When ScAsTe (P4/nmm) is calculated with r2SCAN+rVV10, the volume is 22.0 Å³ per atom.
When Fe3Co5 (Cmmm) is calculated with OFR2, the volume is 11.0 Å³ per atom.
We ran DFT (r2SCAN) on Pt9Cu3B5 (P-62m) and found that its volume is 12.3 Å³ per atom.
We ran DFT (r2SCAN) on FePt2 (I4/mmm) and found that its volume is 14.4 Å³ per atom.
We ran DFT (r2SCAN) on olivine-type Mg2SiS4 and found that its volume is 20.0 Å³ per atom.
We ran r2SCAN+U on NiGeO3 (R-3) and found that its volume is 9.6 Å³ per atom.
When C2/c ferrous metasilicate clinopyroxene is calculated with hybrid DFT (HSE06), the volume is 11.3 Å³ per atom. As measured, FeSiO3 (Pbca) has a volume of 10.94 Å³/atom (diffraction).
When Na3FeO3 (Cc) is calculated with r2SCAN+U, the volume is 13.7 Å³ per atom. Measurements on it find a volume of 14.05 Å³/atom (diffraction).